Computed values

At the rigid-ion Morse (force field) level, TiSiO4 (F-43m) (at p = 5 GPa) shows a lowest optical phonon at the zone centre (negative if imaginary) of -101.2 cm⁻¹. At the PET-OMat-S (machine-learned potential) level, h-MgO (biaxial ε_∥ = -1.6%, (11-20) plane) shows a lowest optical phonon at the zone centre (negative if imaginary) of 284.4 cm⁻¹. According to Tersoff (force field), GeSi5 (Pmma) (at p = 3 GPa) has a lowest optical phonon at the zone centre (negative if imaginary) of 87.34 cm⁻¹. According to PBE+D3(BJ), SnHfS4 (P2/m) has a lowest optical phonon at the zone centre (negative if imaginary) of 45.02 cm⁻¹. According to DFT-PBE, Sc2LuN3 (Immm) (under uniaxial strain of +0.8% in the [001] direction) has a lowest optical phonon at the zone centre (negative if imaginary) of 158.5 cm⁻¹. At the DFT-PBE level, cubic perovskite TiSrO3 (biaxial ε_∥ = +4.5%, (001) plane) shows a lowest optical phonon at the zone centre (negative if imaginary) of -305.7 cm⁻¹ and a mean electronic relative permittivity of 6.434. Experimentally, unstrained TiSrO3 (Pm-3m) has an electronic permittivity of 5.8 (powder, infrared reflectivity fit). At the optB88-vdW level, ZrBaS3 (P3m1) shows a lowest optical phonon at the zone centre (negative if imaginary) of 83.03 cm⁻¹. At the MACE-MPA-0 (machine-learned potential) level, Al3In3B2N8 (P3m1) shows a lowest optical phonon at the zone centre (negative if imaginary) of -172.0 cm⁻¹. At the DFT-PBEsol level, Ta2BaLi2O7 (I4/mmm) (constrained to the Li2SrTa2O7 lattice) shows a lowest optical phonon at the zone centre (negative if imaginary) of 79.57 cm⁻¹, a mean electronic relative permittivity of 4.846, a long-wavelength refractive index (mean over directions) of 2.201 and a birefringence (extraordinary less ordinary index) of -0.121. At the DFT-PBEsol level, 4H-ZnS (P6_3mc) shows a lowest optical phonon at the zone centre (negative if imaginary) of 56.90 cm⁻¹. At the MACE-MPA-0+D3(BJ) (machine-learned potential) level, TiZr3O6Se2 (Pm) shows a lowest optical phonon at the zone centre (negative if imaginary) of -139.1 cm⁻¹. At the DFT-PBEsol level, SiSe2 (P3121) (-0.5% biaxial strain in the (0001) plane) shows a lowest optical phonon at the zone centre (negative if imaginary) of 34.96 cm⁻¹. At the PET-OMat-S (machine-learned potential) level, NbHfC2 (P4/mmm) (biaxial ε_∥ = +1.5%, (001) plane) shows a lowest optical phonon at the zone centre (negative if imaginary) of 179.2 cm⁻¹. At the Stillinger-Weber (force field) level, HgCdS2 (P-4m2) (biaxial ε_∥ = -2.25%, (001) plane) shows a lowest optical phonon at the zone centre (negative if imaginary) of 103.1 cm⁻¹. At the PET-MAD-S 1.6 (machine-learned potential) level, Al6AsSb5 (Cm) shows a lowest optical phonon at the zone centre (negative if imaginary) of 48.72 cm⁻¹. According to DFT (LDA), CsNC (Amm2) has a lowest optical phonon at the zone centre (negative if imaginary) of 73.98 cm⁻¹. At the Tersoff (force field) level, SiGe (P3m1) (at p = 3 GPa) shows a lowest optical phonon at the zone centre (negative if imaginary) of 104.4 cm⁻¹. At the MACE-MPA-0 (machine-learned potential) level, HgMg2SeTe2 (I-4m2) shows a lowest optical phonon at the zone centre (negative if imaginary) of 29.98 cm⁻¹. According to SevenNet-0 (machine-learned potential), AuBO2 (P3m1) has a lowest optical phonon at the zone centre (negative if imaginary) of -47.78 cm⁻¹. According to PBE+D3(BJ), TiS2 (P-3m1) (under uniaxial strain of +1.2% in the [1-100] direction) has a lowest optical phonon at the zone centre (negative if imaginary) of 160.7 cm⁻¹. At the DFT-PBE level, YKS2 (R-3m) (biaxial ε_∥ = -1.5%, (0001) plane) shows a lowest optical phonon at the zone centre (negative if imaginary) of 101.1 cm⁻¹, a mean electronic relative permittivity of 4.824, a long-wavelength refractive index (mean over directions) of 2.196 and a birefringence (extraordinary less ordinary index) of -0.277. At the PET-OMat-S (machine-learned potential) level, GaAlNP (Pm) ([001], [100] shear strain component = +1.5%) shows a lowest optical phonon at the zone centre (negative if imaginary) of 58.14 cm⁻¹. According to DFT-PBEsol, GaInP2 (P3m1) (+2.4% (0001) biaxial strain, out-of-plane dimension fixed) has a lowest optical phonon at the zone centre (negative if imaginary) of 61.46 cm⁻¹. At the r²SCAN+D3(BJ) level, CdSnO2 (P4mm) (at 3 GPa) shows a lowest optical phonon at the zone centre (negative if imaginary) of 115.5 cm⁻¹. According to SevenNet-0 (machine-learned potential), Al2AsP (P3m1) (biaxial ε_∥ = -1.5%, (10-10) plane) has a lowest optical phonon at the zone centre (negative if imaginary) of 93.16 cm⁻¹. According to DFT-r2SCAN, AlBaSi (P-6m2) (biaxial ε_∥ = -1.5%, (0001) plane) has a lowest optical phonon at the zone centre (negative if imaginary) of 112.1 cm⁻¹. At the PET-OMat-S (machine-learned potential) level, a sheet of MoSeTe (uniaxially strained in-plane by +1.5%, normal to a shortest lattice vector, remaining dimensions unchanged) shows a lowest optical phonon at the zone centre (negative if imaginary) of 132.0 cm⁻¹. At the PET-OMat-S (machine-learned potential) level, PtNi6CuAl8 (Pmmm) shows a lowest optical phonon at the zone centre (negative if imaginary) of 73.89 cm⁻¹. According to DFT (LDA), In2GaP2Sb (P3m1) has a lowest optical phonon at the zone centre (negative if imaginary) of 43.33 cm⁻¹. According to PET-OMat-S (machine-learned potential), ReCrCa3Se7 (I4mm) has a lowest optical phonon at the zone centre (negative if imaginary) of -86.65 cm⁻¹. At the DFT-PBEsol level, a sheet of MoS2 (in-plane ε_xx = ε_yy = -0.8%) shows a lowest optical phonon at the zone centre (negative if imaginary) of 287.4 cm⁻¹. According to SevenNet-l3i5 (machine-learned potential), TiPb2SiO6 (P4/mmm) has a lowest optical phonon at the zone centre (negative if imaginary) of -282.2 cm⁻¹.